DFT results

Crystal & Space group & System & measured & Functional & Remark & Result \\
\hline
IBr$_{3}$ & P$\bar{1}$ & - & - & HSE06+D3 & - & computed smallest valence-to-conduction band gap at the same k-point 2.342 eV \\
D019 MoIr$_{3}$ & - & +2.4% biaxial strain in the (11-20) plane & - & PET-MAD-S 1.6 (machine-learned potential) & without LO-TO splitting & highest Γ-point phonon frequency 189 1/cm \\
Cu2ZnI4 & I-42m & - & - & MACE-MPA-0+D3(BJ) (machine-learned potential) & - & ΔH$_{f}$ -0.56 eV atom⁻¹ \\
intermetallic Ta$_{2}$Sn & I4/mmm & - & - & GGA-PBEsol & - & volume per atom 18.7 Å^3/atom \\
Sr$_{2}$H$_{2}$BrI & P4mm & - & - & GGA-PBEsol & - & ΔH$_{f}$ -1.42 eV atom⁻¹ \\
Y2ScInN4 & Cmmm & - & - & HSE06 hybrid DFT & - & computed smallest valence-to-conduction band gap at the same k-point 1.908 eV \\
intermetallic Cu$_{6}$AuAl & P$\bar{6}$m2 & - & - & GGA-PBEsol & doubtful & electronic density of states near the Fermi level (within about 0.2 eV) 0.254 states/eV per atom \\
indium gallium aluminum arsenide InGa$_{2}$Al$_{2}$As$_{5}$ & I$\bar{4}$m2 & -1.5% uniaxial strain along [110] & - & r2SCAN meta-GGA & - & min. optical phonon freq. at Γ (imag. as negative) 52.90 1/cm \\
zinc selenide ZnSe & - & +1.5% uniaxial strain along [110] & unstrained ZnSe (F-43m): refractive index = 2.4 (infrared); unstrained ZnSe (cubic, F-43m): electronic permittivity = 5.9 & LDA+U & - & min. optical phonon freq. at Γ (imag. as negative) 216.5 1/cm; mean clamped-ion dielectric constant 6.985; orientationally averaged refractive index in the long-wavelength limit 2.643 \\
SrGe2P2 & C2/m & - & - & rVV10 & doubtful: so small a gap may close between the k-points & computed band gap 0.02 eV \\
SiO$_{2}$ & P2$_{1}$/c & -2.4% biaxial strain in the (001) plane & unstrained SiO2 (P3221): volume = 12.57 Å³/atom (diffraction) & r2SCAN+D3(BJ)-ATM & - & volume per atom 13.2 Å^3/atom \\
CaZr2Ir2 & Fmmm & - & - & MS1 & - & volume per atom 22.3 Å^3/atom \\
L12 FePd3 & Pm-3m & +4.5% biaxial strain in the (110) plane & - & SevenNet-l3i5 (machine-learned potential) & - & volume per atom 15.6 Å^3/atom \\
MgAg$_{2}$SiTe$_{4}$ & I$\bar{4}$2m & - & - & PET-OMat-S+D3(BJ) (machine-learned potential) & - & Hill shear modulus 13.47 GPa; E$_{VRH}$ 36.71 GPa; second-order elastic constant C$_{11}$ 55.10 GPa; second-order elastic constant C$_{12}$ 40.43 GPa; second-order elastic constant C$_{13}$ 37.64 GPa; second-order elastic constant C$_{33}$ 58.26 GPa \\
Al$_{3}$GaGeSb$_{2}$Te & Cm & - & - & GGA-PBEsol & doubtful & mean clamped-ion dielectric constant 13.13; orientationally averaged refractive index in the long-wavelength limit 3.623 \\
In$_{5}$AlP$_{2}$As$_{4}$ & R3 & - & - & PBEsol+D3(BJ) & - & volume per atom 25.4 Å^3/atom \\
Mg$_{2}$Zn$_{2}$SSe$_{3}$ & P3m1 & +1% uniaxial strain along [11-20] & - & SevenNet-0 (machine-learned potential) & - & volume per atom 24.5 Å^3/atom \\
cubic Cu$_{3}$N & - & +2.4% biaxial strain in the (110) plane & unstrained Cu3N (anti-ReO3, Pm-3m): optical gap = 1.92 eV (UV-vis absorption) & MS2 & doubtful: the gap is so narrow that the bands may be crossed or inverted & computed band gap 0.07 eV \\
Zn$_{2}$SeTe & R3m & - & - & GGA-PBEsol & - & ΔH$_{f}$ -0.50 eV atom⁻¹ \\
Sr$_{3}$CaS$_{3}$O & P4/mmm & - & - & GGA-PBEsol & - & volume per atom 23.7 Å^3/atom \\
copper phosphide Cu$_{2}$P & Fm$\bar{3}$m & - & - & PET-OMat-S (machine-learned potential) & - & ΔH$_{f}$ -0.09 eV atom⁻¹ \\
AlCoF6 & R-3 & - & - & MACE-MPA-0 (machine-learned potential) & - & Hill shear modulus 45.82 GPa; E$_{VRH}$ 102.6 GPa; second-order elastic constant C$_{11}$ 98.60 GPa; second-order elastic constant C$_{12}$ -0.31 GPa; second-order elastic constant C$_{13}$ 27.92 GPa; second-order elastic constant C$_{33}$ 102.0 GPa \\
Fe2Ni2Al & R-3m & - & - & HSE12s & - & computed band gap 0.00 eV \\
RaPdBr6 & R-3m & - & - & GGA-PBEsol & without LO-TO splitting & highest Γ-point phonon frequency 236 1/cm \\